With PW91, we obtain for InPPt₅ (P4/mmm) (biaxial ε_∥ = +1%, (110) plane) an electronic DOS in a window of about ±0.2 eV centered on the Fermi energy of 0.207 states/eV per atom.

Calculations on elemental sodium (Im3̄m) with DFT-PBEsol yield an electronic DOS in a window of about ±0.2 eV centered on the Fermi energy of 0.460 states/eV per atom and an average band velocity magnitude at E_F of 10.57 10⁵ m/s.

With DFT-PBE, we obtain for Ge₂Si₂TaZr (C2) an electronic DOS in a window of about ±0.2 eV centered on the Fermi energy of 0.276 states/eV per atom.

With vdW-DF-cx, we obtain for NbPtSe₄ (P2/m) an electronic DOS in a window of about ±0.2 eV centered on the Fermi energy of 0.601 states/eV per atom.

Calculations on Ru₂TiW (Pmma) with DFT-PBE yield an electronic DOS in a window of about ±0.2 eV centered on the Fermi energy of 0.603 states/eV per atom.

Calculations on MoNW (R3m) (at 1.5 GPa) with DFT (r2SCAN) yield an electronic DOS in a window of about ±0.2 eV centered on the Fermi energy of 0.523 states/eV per atom and an average band velocity magnitude at E_F of 4.015 10⁵ m/s.

Calculations on WPb2 (P6222) with DFT (LDA) yield an electronic DOS in a window of about ±0.2 eV centered on the Fermi energy of 0.641 states/eV per atom.

With DFT (LDA), we obtain for Mn2AlB2 MAB phase (Cmmm) an electronic DOS in a window of about ±0.2 eV centered on the Fermi energy of 0.620 states/eV per atom, a spin polarization ratio near the Fermi energy of 24.99 % and a maximum atom-resolved spin moment of 0.375 Bohr magnetons. As measured, it has an ordered moment of 0.71 μB (for Mn, 1.6 K, neutron powder diffraction).

With WC, we obtain for CeS (Fm-3m) (on the lattice of LaS) (remark: doubtful) an electronic DOS in a window of about ±0.2 eV centered on the Fermi energy of 3.135 states/eV per atom and a spin polarization ratio near the Fermi energy of 66.83 %.

Calculations on Te (Pm-3m) with DFT-PBE yield an electronic DOS in a window of about ±0.2 eV centered on the Fermi energy of 0.592 states/eV per atom.

With PBE+D3(BJ), we obtain for I₂LaN₂Sb (Pmm2) (at 4 GPa) (remark: doubtful) an electronic DOS in a window of about ±0.2 eV centered on the Fermi energy of 0.209 states/eV per atom.

Calculations on Bi₂Pd₃S₂ (R3̄m) (+3.6% shear deformation between [0001] and [11̄00]) with DFT (r2SCAN) yield an electronic DOS in a window of about ±0.2 eV centered on the Fermi energy of 0.410 states/eV per atom.